First-principles data

When orthorhombic Fe4Pt3Ni (space group Pmmm) is calculated with r2SCAN, the near-Fermi-level density of states (DOS, window half-width ≈ 0.2 eV) is 0.579 states/eV per atom, the DOS spin polarization near EF is -55.47 %, the GH is 85.99 GPa, the aggregate Young's modulus Y (VRH) is 226.9 GPa, the largest local magnetic moment (spin contribution) is 3.276 Bohr magnetons and the VRH Poisson's ratio is 0.320. In the lab, Co3C (Pnma) shows a bulk modulus of 237 GPa (synchrotron XRD in a diamond anvil cell). We ran PET-OMat-S (machine-learned potential) on rhombohedral Co3C (space group R-3c) and found that its bulk modulus B0 is 213 GPa.